Simulation summary

Calculations on C12H14Cu3N16O6 (No. 2) with r2SCAN+rVV10 yield a pressure derivative of the band gap of -17.2 meV/GPa, a calculated dE_g/d ln V of 0.26 eV, a calculated volume deformation potential of the minimum direct band gap of 0.72 eV, a log-log slope of magnetic moment versus volume of 0.04 and a hydrostatic bulk modulus of 15.4 GPa.
With DFT (r2SCAN), we obtain for K3Lu(PO4)2 (P21/m) a pressure derivative of the band gap of 99.0 meV/GPa, a calculated dE_g/d ln V of -5.69 eV, a calculated volume deformation potential of the minimum direct band gap of -5.34 eV and a hydrostatic bulk modulus of 57.5 GPa.
With DFT (r2SCAN), we obtain for magnesium titanium trioxide (MgTiO3) (No. 2) a pressure derivative of the band gap of 14.5 meV/GPa, a calculated dE_g/d ln V of -0.96 eV, a calculated volume deformation potential of the minimum direct band gap of -1.69 eV and a hydrostatic bulk modulus of 66.0 GPa. As measured, MgTiO3 (R-3) has a bulk modulus of 161 GPa (single crystal, high-pressure single-crystal X-ray diffraction).
Calculations on molybdic anhydride (MoO3) (No. 33) with DFT (r2SCAN) yield a pressure derivative of the band gap of 24.8 meV/GPa, a calculated dE_g/d ln V of -0.67 eV, a calculated volume deformation potential of the minimum direct band gap of -1.12 eV and a hydrostatic bulk modulus of 26.8 GPa.
With DFT (r2SCAN), we obtain for BaO3 (Aea2) a pressure derivative of the band gap of 78.7 meV/GPa, a calculated dE_g/d ln V of -3.86 eV, a calculated volume deformation potential of the minimum direct band gap of -3.86 eV and a hydrostatic bulk modulus of 49.1 GPa.
With r2SCAN+U, we obtain for Ca2TaMoO6 (No. 11) a pressure derivative of the band gap of -12.6 meV/GPa, a calculated dE_g/d ln V of 2.15 eV, a log-log slope of magnetic moment versus volume of 0.22 and a hydrostatic bulk modulus of 171 GPa.
With r2SCAN+U, we obtain for BaCo(PO4)2 (No. 148) a pressure derivative of the band gap of -15.3 meV/GPa, a calculated dE_g/d ln V of 0.99 eV, a calculated volume deformation potential of the minimum direct band gap of 0.92 eV, a log-log slope of magnetic moment versus volume of 0.96 and a hydrostatic bulk modulus of 65.0 GPa.
With r2SCAN+U, we obtain for ZnMo2O4 (No. 227) a pressure derivative of the band gap of 21.3 meV/GPa, a calculated dE_g/d ln V of -3.60 eV, a calculated volume deformation potential of the minimum direct band gap of -3.52 eV, a log-log slope of magnetic moment versus volume of 0.39 and a hydrostatic bulk modulus of 169 GPa.
Calculations on aragonite CaCO3 (Pnma) with DFT (r2SCAN) yield a pressure derivative of the band gap of -2.1 meV/GPa, a calculated dE_g/d ln V of 0.16 eV, a calculated volume deformation potential of the minimum direct band gap of 0.13 eV and a hydrostatic bulk modulus of 75.2 GPa. Experiment gives CaCO3 (Pnma) a bulk modulus of 65.4 GPa (aragonite, powder, 298 K, high-pressure synchrotron X-ray diffraction).
Calculations on BaSrTiO4 (No. 107) with DFT (r2SCAN) yield a pressure derivative of the band gap of 6.4 meV/GPa, a calculated dE_g/d ln V of -0.78 eV, a calculated volume deformation potential of the minimum direct band gap of -0.83 eV and a hydrostatic bulk modulus of 122 GPa.
With DFT (r2SCAN), we obtain for BiCuO2 (No. 12) a pressure derivative of the band gap of -27.7 meV/GPa, a calculated dE_g/d ln V of 1.39 eV, a calculated volume deformation potential of the minimum direct band gap of 0.35 eV and a hydrostatic bulk modulus of 50.2 GPa.
With DFT (r2SCAN), we obtain for BiHP4O12 (No. 2) a pressure derivative of the band gap of 35.8 meV/GPa, a calculated dE_g/d ln V of -1.10 eV, a calculated volume deformation potential of the minimum direct band gap of -1.38 eV and a hydrostatic bulk modulus of 30.6 GPa.
Calculations on KYHP3O10 (No. 2) with DFT (r2SCAN) yield a pressure derivative of the band gap of 90.1 meV/GPa, a calculated dE_g/d ln V of -3.77 eV, a calculated volume deformation potential of the minimum direct band gap of -4.34 eV and a hydrostatic bulk modulus of 41.9 GPa.
With DFT (r2SCAN), we obtain for yttrium(III) hydride (YH3) (No. 185) a pressure derivative of the band gap of -28.8 meV/GPa, a calculated dE_g/d ln V of 2.33 eV, a calculated volume deformation potential of the minimum direct band gap of 2.33 eV and a hydrostatic bulk modulus of 81.0 GPa. Experimentally, YH3 (P-3c1) has a bulk modulus of 77.5 GPa.
Calculations on Sr8RhSi2O14 (No. 5) with DFT (r2SCAN) yield a pressure derivative of the band gap of -3.8 meV/GPa, a calculated dE_g/d ln V of 0.36 eV, a calculated volume deformation potential of the minimum direct band gap of 0.36 eV and a hydrostatic bulk modulus of 95.3 GPa.
With DFT (r2SCAN), we obtain for AuRhS2 (No. 166) a pressure derivative of the band gap of -3.2 meV/GPa, a calculated dE_g/d ln V of 0.34 eV, a calculated volume deformation potential of the minimum direct band gap of 0.28 eV and a hydrostatic bulk modulus of 107 GPa.